| compound | symmetry | case | expt. | theory | calculated E_gap [eV] |
|---|---|---|---|---|---|
| LaCu2BiO2Se2 | #99 | - | - | LC-ωPBE | 5.46 |
| BAl3N2P2 | #156 | - | - | HSE | 0.00 |
| BaLaAgO4 | #107 | - | - | OFR2 | 0.00 |
| Bi2Si2O7 | #12 | - | - | HSE | 3.48 |
| NaLaRuH6 | #216 | - | - | HSE | 3.66 |
| ZrPt2Cu | #139 | - | - | AM05 | 0.00 |
| LaYBi | P4/nmm | - | - | r²SCAN | 0.00 |
| InCl2Br | #12 | under +1.5% shear between [010] and [001] | - | HSE06+D3 | 4.35 |
| cubic SrHfO3 | Pm-3m | at 10 GPa | SrHfO3 (cubic perovskite, Pm-3m) at ambient pressure: band gap = 6.1 eV | TPSSh | 4.82 |
| HBr phase III | - | 0.5 GPa | - | GW (G0W0 from PBE) | 7.27 |
| TiZr3 | Pm-3m | - | Ti0.25Zr0.75 (alloy, α (hcp), P63/mmc): band gap = 0 eV (a metal, no gap) | GGA-PBEsol | 0.00 |
| RbMg4Sb3 | #166 | - | - | HSE | 1.17 |
| MgYInSiO6 | #146 | - | - | DFT-LDA | 2.64 |
| In4AlSb3P2 | #8 | (001) plane strained biaxially by -0.5% | - | HSE | 0.74 |
| CaSe | R3m | - | CaSe (phase not stated): band gap = 3.85 eV (2 K, indirect, X-Γ) | HSE | 3.18 |
| CuPt4 | I4/m | - | - | GGA-PBEsol | 0.00 |
| Ba3Ti2S7 | #139 | 2 GPa | - | GGA-PBEsol | 0.00 |
| BeZnS2 | #8 | - | - | SG4 | 2.93 |
| GeSn2Te3 | #164 | - | - | DFT-LDA | 0.00 |
| GeTe | #166 | - | GeTe (distorted rock salt, R3m): band gap = 0.6 eV | optB88-vdW | 0.00 |
| In4P3As | P3m1 | +0.8% uniaxial strain along [0001] | - | HSE | 0.98 |
| Rb2InBiIBr5 | #1 | in the unit cell of K2InBiIBr5 | - | r²SCAN | 1.33 |
| Hf3Cu | P4/mmm | on the lattice of Hf3Pd | - | DFT-LDA | 0.00 |
| Zr2Sn3S7Se3 | #156 | - | - | HSE06+D3(BJ) | 1.11 |